Simulation summary

Formula & Space group & Case & Method & Remark & Result & experiment \\
\hline
LuBiO4 & C2/c & - & AM05 & - & theoretical largest gap near EF 3.050 eV; theoretical electronic gap between occupied and empty levels 0.726 eV & - \\
scheelite-type YVO4 & I41/a & Pd substituting for V, 1 in 8 & HSE06 & - & theoretical largest gap near EF 1.410 eV; theoretical electronic gap between occupied and empty levels 1.410 eV; net magnetic moment of the simulation cell (spin only) 1 μ_B; highest spin magnetic moment among all atomic sites 0.334 μ_B & undoped YVO4 (I41/amd): band gap 3.8 eV \\
Hf4ZrS6Se4 & P3m1 & neutral Zr(Hf) (site 2 of 4), simulation box of 45 atoms & r2SCAN+D3(BJ)-ATM & - & theoretical largest gap near EF 0.893 eV; theoretical electronic gap between occupied and empty levels 0.893 eV & - \\
MgZnO2 & Pmc21 & N substituting for O (next to 3 Mg and 1 Zn), 1 in 16 & DD-RSH-CAM & doubtful & theoretical largest gap near EF 4.074 eV & Mg0.5Zn0.5O (alloy): band gap 4.5 eV (film) \\
K2NaCrH6 & Fm-3m & - & HSE06 & - & theoretical largest gap near EF 4.504 eV; theoretical electronic gap between occupied and empty levels 4.504 eV; highest spin magnetic moment among all atomic sites 3.020 μ_B & - \\
LiNbO3-type ZnTiO3 & - & Ru(Zn), sublattice concentration 1/8 & evGW0@r2SCAN & - & theoretical largest gap near EF 3.050 eV; theoretical electronic gap between occupied and empty levels 3.050 eV & undoped ZnTiO3 (R-3): band gap 3.06 eV \\
CoOsF6 & R-3 & Zn(Co), sublattice concentration 1/4 & PBEsol+U & - & theoretical largest gap near EF 1.498 eV; theoretical electronic gap between occupied and empty levels 0.000 eV & - \\
scheelite-type ScVO4 & I41/a & Ta(V), sublattice concentration 1/8 & HSE06 & - & theoretical largest gap near EF 3.966 eV; theoretical electronic gap between occupied and empty levels 3.966 eV & undoped ScVO4 (I41/amd): optical gap 3.49 eV (77 K, lowest band of the luminescence excitation spectrum) \\